| crystal | space group | case | theory | remark | result | observed |
|---|---|---|---|---|---|---|
| Sc4In3N7 | R3m, rhombohedral | - | PET-OMAD-S (machine-learned potential) | without LO-TO splitting | ω_max(Γ) 632 1/cm | - |
| RuPdPtNi | Pmmm, orthorhombic | - | SevenNet-0 (machine-learned potential) | - | G_H 69.89 GPa; Young's modulus (Voigt–Reuss–Hill average) 189.8 GPa; Poisson's ratio (Voigt–Reuss–Hill average) 0.358; isotropic aggregate V_P 4.810 km s⁻¹; transverse sound velocity v_t of the polycrystalline aggregate 2.261 km s⁻¹; Debye characteristic temperature from elastic data 314.3 K | - |
| PbFeO2 | P4/mmm, tetragonal | - | DFT (PBE) | - | formation energy per atom -0.95 eV per atom | - |
| GeTiO3 | P4mm, tetragonal | - | DFT (PBEsol) | - | mean atomic volume 12.4 Å³ per atom | - |
| GeSb2S2Te2 | - | sheet | r2SCAN meta-GGA | - | electron effective mass m* 0.13 m₀ | - |
| MgCdSnGeO6 | R3, rhombohedral | -2% uniaxial strain parallel to [1-100] | r2SCAN meta-GGA | - | directionally averaged hole effective mass (harmonic mean) 1.885 m₀ | - |
| AgCuSn2 | Pmma, orthorhombic | - | DFT (PBEsol) | - | formation energy per atom -0.02 eV per atom | - |
| MoFe | Cmme, orthorhombic | +2% uniaxial strain parallel to [100] | DFT (PBE) | - | N(E) within ~0.2 eV of E_F 0.756 states/eV per atom; spin polarization P close to the Fermi level -3.11 %; highest spin magnetic moment among all atomic sites 2.232 Bohr magnetons | - |
| RuCo2NiSi8 | C2/m, monoclinic | biaxial ε_∥ = +2%, (100) plane | r2SCAN meta-GGA | - | longest Co–X distance (X = first-shell neighbor) 2.368 Å; lattice strain Δd/d_0 of the (100) planes -1.651 % | - |
| SnSi4CGe4 | R3m, rhombohedral | - | DFT (PBEsol) | - | N(E) within ~0.2 eV of E_F 0.127 states/eV per atom | - |
| ordered Si0.5Ge0.375Sn0.125 | Cm, monoclinic | +2.4% uniaxial strain parallel to [010] | PET-MAD-S 1.6 (machine-learned potential) | - | mean atomic volume 23.0 Å³ per atom | - |
| NiS | Fm-3m, cubic | +4.5% uniaxial strain parallel to [111] | DFT (PBE) | doubtful | N(E) within ~0.4 eV of E_F 0.678 states/eV per atom | - |
| bcc Mo | - | - | SCAN | - | N(E) within ~0.2 eV of E_F 0.554 states/eV per atom; mean Fermi velocity ⟨v_F⟩ 8.318 10⁵ m/s | - |
| TiAl3 | Pm-3m, cubic | in the HfAl3 lattice | r2SCAN meta-GGA | - | Poisson's ratio (Voigt–Reuss–Hill average) 0.211; isotropic aggregate V_P 7.168 km s⁻¹; transverse sound velocity v_t of the polycrystalline aggregate 4.339 km s⁻¹; Debye characteristic temperature from elastic data 558.4 K | unstrained TiAl3 (I4/mmm): Poisson's ratio 0.18; unstrained TiAl3 (I4/mmm): Debye temperature 681 K (single crystal, 295 K, from elastic constants, ultrasonic velocities) |
| ordered Sn0.5Ge0.5Se | R-3m, rhombohedral | uniaxially strained by +3.6% along [11-20], zero transverse strain | DFT (PBEsol) | - | average nearest-neighbor distance ⟨d_NN⟩ 2.845 Å; shortest Se–X distance (X in the first shell) 2.810 Å; longest Se–X distance (X = first-shell neighbor) 2.999 Å | - |
| Pb2HfSnO6 | P4/mmm | - | HSE06 hybrid DFT | - | theoretical smallest direct gap 3.631 eV | - |
| BaSrTi2O6 | P4/mmm, tetragonal | -2.4% uniaxial strain parallel to [100] | DFT (PBE) | - | theoretical bandgap 1.77 eV | BaSrTi2O6 (alloy, Pm-3m): band gap 3.46 eV (film, optical absorption edge) |
| Ti4TaGa4Al | C2/m, monoclinic | +1% uniaxial strain parallel to [001] | DFT (PBE) | - | N(E) within ~0.2 eV of E_F 0.671 states/eV per atom; E_strain 0.601 meV/atom; σ (uniaxial, tension positive) 1.486 GPa | - |
| Cd3Cu5O8 | Imm2, orthorhombic | in the Cd3Sn5O8 lattice | PBE+D3(BJ) | - | magnetic moment 0.03 μ_B/atom | - |
| In2CrO3 | Pnma, orthorhombic | - | PBE+U | - | magnetic moment 0.50 μ_B/atom | - |
| MoN | P63/mmc, hexagonal | biaxial ε_∥ = +1%, (0001) plane | PBE+rVV10L | - | N(E) within ~0.2 eV of E_F 0.406 states/eV per atom | - |
| GeSi2N4 | Pm, monoclinic | +1.5% uniaxial strain parallel to [010] | DFT (PBE) | - | a-axis length 7.762 Å; b 3.029 Å; cell parameter along the c axis 7.794 Å; density 3.855 g cm⁻³; average nearest-neighbor distance ⟨d_NN⟩ 1.760 Å; shortest Ge–X distance (X in the first shell) 1.829 Å | - |
| Nb2CAs MAX phase | P63/mmc, hexagonal | biaxial ε_∥ = +1.2%, (0001) plane | LDA+SOC | - | N(E) within ~0.2 eV of E_F 0.339 states/eV per atom | - |
| Ca2TiZrO6 | P4/mmm, tetragonal | in the Pb2TiZrO6 lattice | HSE06 hybrid DFT | - | theoretical bandgap 3.79 eV | - |